Q: What does r2SCAN give for SnNi₈Ge (space group C2/m) (on the lattice of Pd8SnGe) (remark: without LO-TO splitting)?
A: The highest optical phonon frequency at Γ is 195 cm^-1.

Q: What does PBEsol give for CuZnCa (space group P4/nmm) (remark: without LO-TO splitting)?
A: The highest optical phonon frequency at Γ is 197 cm^-1.

Task: estimate the r²SCAN+D3(BJ) result for SnPt2S2Se4 (space group C2) (remark: without LO-TO splitting).
Answer: highest optical phonon frequency at Γ 318 cm^-1

Task: estimate the MACE-MPA-0 (machine-learned potential) result for Hg₃MgS₂Te₂ (space group R3m).
Answer: average volume per atom 31.5 Å3/atom

Task: estimate the r2SCAN result for InGaNAs (space group Pmc21).
Answer: lattice constant a 3.815 Å, b 6.542 Å, cell parameter along the c axis 5.984 Å, mass density 6.080 g/cm3, mean nearest-neighbour (NN) spacing 2.144 Å and average distance from In to its 2 nearest neighbors 2.228 Å

Q: What does WC give for Cu₂YLaO₂Te₂ (space group P4mm) (remark: doubtful: it includes the strain energy of another functional's geometry)?
A: The heat of formation is -1.89 eV atom⁻¹.

Task: estimate the r2SCAN result for V₄C₂AsSe (space group P6̄m2).
Answer: mass density 6.619 g/cm3, mean nearest-neighbour (NN) spacing 2.190 Å, lattice constant a 3.142 Å, cell parameter along the c axis 11.20 Å and average of the 3 shortest interatomic distances from the V site 2.070 Å

In the lab, PtFe (P4/mmm) shows a volume of 13.70 Å³/atom (diffraction).
Task: estimate the HSE06 result for L10 PtFe.
Answer: average volume per atom 14.2 Å3/atom

Q: What does SevenNet-0 (machine-learned potential) give for Ba5SrO2S4 (space group C2/m)?
A: The Hill shear modulus is 18.23 GPa, the Young's modulus E in the Hill approximation is 48.24 GPa, the frequency of the highest optical mode at Γ in the computed cell is 278.2 cm^-1, the alloy formation enthalpy from the P3̄m1 parent compounds Ba₃OS₂ and Sr₃OS₂ is 2.437 meV per atom, the Hill-averaged Poisson ratio is 0.323 and the v_L (polycrystal) is 3.916 km s⁻¹.

When TiO2 (P42/mnm) is measured, the volume is 10.41 Å³/atom (diffraction).
Q: What does GFN1-xTB (tight binding) give for pyrite-type TiO₂ (space group Pa3̄)?
A: The average volume per atom is 8.6 Å3/atom.

Q: What does r2SCAN give for SnPb₂MgSe₂S₂ (space group P2/m)?
A: The heat of formation is -0.77 eV atom⁻¹.

Q: What does vdW-DF3-opt2 give for MgSnSe2 (space group P-3m1)?
A: The average volume per atom is 24.2 Å3/atom.